{"formula": "LaRuCo2", "sg": "R3m", "case": "(11-20) surface, 8.3 Å film", "xc": "AM05", "electron work function [eV]": 3.00}
{"formula": "Pd₂AgZn", "sg": "P4/mmm, #123", "case": "neutral vacancy on the silver sublattice, cell size N_atoms = 32", "xc": "r2SCAN", "average outward movement of the atoms coordinating the defect site [Å]": -0.026, "maximum host-atom displacement Δr_max [Å]": 0.042}
{"formula": "Fe₂Co₃Pt₅", "sg": "P4/mmm, #123", "xc": "EAM (force field)", "cell volume per atom [Å³ per atom]": 12.9}
{"formula": "La₂Rh₂Pd", "sg": "P4/mbm, #127", "xc": "SevenNet-l3i5 (machine-learned potential)", "remark": "without LO-TO splitting", "highest phonon wavenumber at q = 0 (without LO–TO splitting) [cm-1]": 153}
{"formula": "wolframite-type MgMoO₄", "sg": "P2/c, #13", "xc": "M05", "computed width of the largest electronic gap close to E_F [eV]": 4.879, "computed energy gap between occupied and unoccupied states [eV]": 4.879, "experimental value": "MgMoO4 (C2/m): band gap 4.97 eV (single crystal, optical absorption edge)"}
{"formula": "Cd₆S₅Se", "sg": "C222, #21", "xc": "Stillinger-Weber (force field)", "cell volume per atom [Å³ per atom]": 25.3}
{"formula": "Nb₆VAl", "sg": "Pm-3, #200", "xc": "HSEsol", "density of states N(E) averaged over approximately E_F ± 0.4 eV [states/eV per atom]": 0.815}
{"formula": "MgCd₃SSe₃", "sg": "Cm, #8", "case": "(010) surface plane, 8.5 Å thin film", "xc": "HSE06", "electron affinity χ [eV]": 3.78}
{"formula": "SrAgCu₂Sb₂", "sg": "P-3m1, #164", "xc": "HISS", "density of states N(E) averaged over approximately E_F ± 0.2 eV [states/eV per atom]": 0.376}
{"formula": "In₂Si₂O₇", "sg": "C2/m, #12", "xc": "LDA", "remark": "doubtful: it includes the strain energy of another functional's geometry", "formation enthalpy [eV atom⁻¹]": -2.54}
{"formula": "Ba₂Sc₂O₅", "sg": "Ima2, #46", "case": "neutral vacancy on the oxygen sublattice (6-fold site), 36-atom supercell, referenced to the pure elements", "xc": "PBEsol", "formation enthalpy [eV]": 6.43}
{"formula": "KBa₂BiO₅", "sg": "Immm, #71", "case": "phosphorus atom occupying an oxygen lattice site (next to 1 Bi), 1 in every 20 substituted", "xc": "vdW-DF-C09", "total spin moment per cell [μB]": 1, "highest spin magnetic moment among all atomic sites [μB]": 0.730}
{"formula": "Cs₂BiF₆", "sg": "Fm-3m, #225", "case": "(111) surface plane, 10.7 Å thin film", "xc": "mBEEF", "density of states N(E) averaged over approximately E_F ± 0.2 eV [states/eV per atom]": 0.549}
{"formula": "AgAlGeSe4", "sg": "I-4", "case": "neutral Ge vacancy, 35-atom cell", "xc": "GW (G0W0 from r²SCAN)", "computed width of the largest electronic gap close to E_F [eV]": 2.409, "computed energy gap between occupied and unoccupied states [eV]": 2.409, "experimental value": "undoped AgAlGeSe4 (phase not stated): band gap 2.02 eV"}
{"formula": "Ti₃Al", "sg": "P6₃/mmc, #194", "case": "(10-11) surface plane, 10.1 Å thin film", "xc": "PET-MAD-S 1.6 (machine-learned potential)", "specific surface energy [J m⁻²]": 2.40}
{"formula": "YCuS₂", "sg": "Pnma, #62", "xc": "PET-OMAD-S (machine-learned potential)", "cell volume per atom [Å³ per atom]": 20.0, "experimental value": "volume 21.06 Å³/atom (diffraction)"}